Simulation summary

formula	symmetry	method	result	lab value
La$_6$RuBr$_{10}$	P$\bar{1}$, No. 2	r²SCAN+rVV10	number of electrons in occupied 4p states per Br atom 5.3; occupied Br 4p band centre relative to the VBM -5.07 eV	-
C$_{17}$H$_{18}$N$_2$O$_3$	P$\bar{1}$, No. 2	r²SCAN + SOC	spin-splitting energy ΔE (VB) 0.00 meV; valence-band linear Rashba/Dresselhaus spin-splitting coefficient 0.00 eV Å; magnitude of the conduction-band spin splitting 0.00 meV; conduction band spin splitting parameter α$_c$ 0.00 eV Å	-
TlHgVO$_5$	C2/c, No. 15	HSE06	computed E$_g$^dir 2.72 eV; computed band-gap energy (incl. SOC) 2.40 eV; computed smallest direct gap including spin–orbit coupling (SOC) 2.70 eV	-
Ca$_2$GaMoO$_6$	P2$_1$/c, No. 14	r²SCAN+U	Curie point T$_c$ 15 K; magnetic ordering temperature in the mean-field approximation 20 K; Weiss temperature θ$_W$ 20 K; width of the magnon spectrum 17 meV; stiffness constant D in the magnon dispersion E = Dq² 46 meV Å²; micromagnetic exchange constant 0.16 pJ/m	-
Y$_5$C$_2$I$_9$	P2$_1$/c, No. 14	r²SCAN+rVV10	volume per atom 33.7 Å³/atom	volume = 33.67 Å³/atom (diffraction)
VRh$_2$Pt	Amm2, No. 38	r²SCAN	Re ε$_r$ at 633 nm wavelength 0.02; Im(ε) at 633 nm 67	-
Au$_2$Se	P4/nmm, No. 129	r²SCAN+rVV10	imaginary part of the interband dielectric function at 0.5 eV 0.01; imaginary part of the interband dielectric function at 0.75 eV 2.2; imaginary part of the interband dielectric function at 1 eV 7.4; imaginary part of the interband dielectric function at 1.25 eV 7.8; imaginary part of the interband dielectric function at 1.5 eV 12; imaginary part of the interband dielectric function at 2 eV 6.6	-
FeNi$_3$	Imm2, No. 44	r²SCAN	compression modulus 206 GPa	-
Bi2NiInO6	Pc	r²SCAN+U	effective hole mass along the ab-plane normal 3.3 mₑ; m$_h$* (∥ b) 5.0 mₑ; a-axis hole effective mass 11 mₑ	-
NbNiTe$_5$	Cmcm, No. 63	r²SCAN+rVV10	product of resistivity and electron mean free path along the least favourable axis 115 ×10⁻¹⁶ Ω m²	-
KScCl$_2$F$_2$	P4/mmm, No. 123	r²SCAN	average electron effective mass 2.40 mₑ	-
BaCeCu$_2$Cl$_8$	P$\bar{3}$, No. 147	r²SCAN+rVV10	E$_{form}$ -1.88 eV atom⁻¹	-
BaRhZnGa$_2$	P4/mmm, No. 123	r²SCAN	first-neighbor distance r(Rh–Ga) 2.40 Å; first-neighbor distance r(Rh–Zn) 2.46 Å; first-neighbor distance r(Ba–Zn) 3.39 Å	-
Pr$_3$Si$_2$S$_8$I	C2/c, No. 15	r²SCAN	main component V$_{zz}$ of the EFG tensor at Si -0.88 ×10²¹ V/m²; EFG asymmetry parameter η at the Si site 0.38; main component V$_{zz}$ of the EFG tensor at I -22.3 ×10²¹ V/m²; EFG asymmetry parameter η at the I site 0.31; magnitude of the I quadrupole coupling constant 371 MHz; frequency of the uppermost I NQR line 109 MHz	-
Sr$_2$GeF$_8$	C2/m, No. 12	r²SCAN	average electron effective mass 0.69 mₑ	-
Ge3Te2Se	P-3m1	r²SCAN+rVV10	elastic constant C$_{11}$ 120 GPa; elastic constant C$_{12}$ 20.4 GPa; elastic constant C$_{13}$ 37.2 GPa; elastic constant C$_{33}$ 100 GPa; elastic constant C$_{44}$ 69.2 GPa; elastic constant C$_{14}$ 25.2 GPa	-
Cu$_3$(SeO$_3$)$_2$Cl$_2$	C2/m, No. 12	r²SCAN+rVV10	magnetic moment per atom 0.00 μB per atom	-
Na2In2(HPO4)4·H2O	P-1	r²SCAN shifted to the HSE06 gap	refractive index for 589 nm light polarised at an angle of 16° to the a-axis 1.57; index of refraction at 589 nm for light polarized 20° from the c-axis 1.57; RI at 589 nm (vibration direction 45° from b) 1.58	-
potassium lutetium sulfide	P6$_3$/mmc, No. 194	HSE06	computed E$_g$ 3.31 eV	KLuS2 (R-3m): optical gap = 4.03 eV (at room temperature, by photoluminescence excitation, on Eu-doped single-crystalline platelets)
Hg$_2$Cd	I4/mmm, No. 139	r²SCAN	volume per atom 23.9 Å³/atom	-
Na$_2$TlAsS$_4$	Pmn2$_1$, No. 31	r²SCAN+rVV10	E_above_hull 36 meV/atom; cohesive energy per atom 3.21 eV atom⁻¹; density 3.80 g/cm3; ΔH$_f$ (incl. SOC) -0.691 eV atom⁻¹	-
Na2PbMgO4	P2/m	r²SCAN	average electron effective mass 0.35 mₑ	-
VF$_3$·3H$_2$O	R3m, No. 160	r²SCAN+U+rVV10 shifted to the HSE06 gap	photon energy at which the direct absorption coefficient reaches 1 μm⁻¹ 6.29 eV; computed onset–gap separation (E$_{onset}$ − E$_{gap}$) 2.36 eV; photon energy at which the direct absorption coefficient reaches 10 μm⁻¹ 6.40 eV; α$_{direct}$ at λ = 589 nm 0.00 per μm; theoretical maximum power conversion efficiency of a 0.5 μm thick solar cell from direct absorption 0.0 %	-
SrYS$_2$	P4/mmm, No. 123	r²SCAN	mean Bader effective charge Q$_B$ of Sr 1.43 e; mean Bader effective charge Q$_B$ of Y 1.80 e; mean Bader effective charge Q$_B$ of S -1.61 e	-
PtBi4	C2/c	r²SCAN+rVV10	number of electrons in occupied 5d states per Pt atom 9.0; E$_F$-referenced center of mass of the occupied Pt 5d partial DOS -3.69 eV; number of electrons in occupied 6s states per Bi atom 1.9; E$_F$-referenced center of mass of the occupied Bi 6s partial DOS -11.05 eV; number of electrons in occupied 6p states per Bi atom 3.1; E$_F$-referenced center of mass of the occupied Bi 6p partial DOS -2.92 eV	-
Rb3ScV2O8	P-3m1	r²SCAN	compression modulus 57 GPa	-
ScZnSi	P6$_3$/mmc, No. 194	r²SCAN	unscreened plasma frequency 3.04 eV; square root of the mean-square Fermi velocity 5.60 ×10⁵ m/s; interconnect figure of merit ρλ 30.4 ×10⁻¹⁶ Ω m²; ħω_p (max) 3.32 eV; product of bulk resistivity and mean free path (ρ$_{0λ}$) along the optimal axis 25.2 ×10⁻¹⁶ Ω m²	-
C$_{18}$H$_{17}$FO$_2$S	P$\bar{1}$, No. 2	r²SCAN+rVV10	effective mass of electrons at an angle of 13° to the crystallographic a axis 4.8 mₑ; effective mass of electrons at an angle of 3° to [111] 8.7 mₑ; effective mass of electrons at an angle of 15° to [01$\bar{1}$] 27 mₑ	-
NaLi$_2$PuCl$_6$	R3, No. 146	r²SCAN	E$_{form}$ -2.21 eV atom⁻¹	-
ScZr$_{12}$Al$_3$	P4/mmm, No. 123	r²SCAN	imaginary part of the interband dielectric function at 0.5 eV 86; imaginary part of the interband dielectric function at 0.75 eV 70; imaginary part of the interband dielectric function at 1 eV 50; imaginary part of the interband dielectric function at 1.25 eV 41; imaginary part of the interband dielectric function at 1.5 eV 32; imaginary part of the interband dielectric function at 2 eV 22	-
La$_2$CuZn$_4$Al$_3$	P$\bar{4}$m2, No. 115	r²SCAN	Re ε$_r$ at 633 nm wavelength 0.15; Im(ε) at 633 nm 22	-
GeSb$_4$S$_7$	P$\bar{3}$m1, No. 164	r²SCAN + SOC	spin-splitting energy ΔE (VB) 0.00 meV; valence-band linear Rashba/Dresselhaus spin-splitting coefficient 0.00 eV Å; magnitude of the conduction-band spin splitting 0.00 meV; conduction band spin splitting parameter α$_c$ 0.00 eV Å	-